DFT results

1. rock-salt HfN (space group Fm-3m): RPBE ΔEf -1.53 eV atom⁻¹ [expt.: formation enthalpy -374 kJ/mol (298 K)]
2. B5N3Sb2 (space group R3m): DFT-PBEsol ΔEf 0.22 eV atom⁻¹
3. In4TeSeS2 (space group Fmm2): DFT-PBE (remark: doubtful: it includes the strain energy of another functional's geometry) ΔEf -0.38 eV atom⁻¹
4. Ni4ZnAl3 (space group P4/mmm): DFT-PBE (remark: doubtful: it includes the strain energy of another functional's geometry) ΔEf -0.55 eV atom⁻¹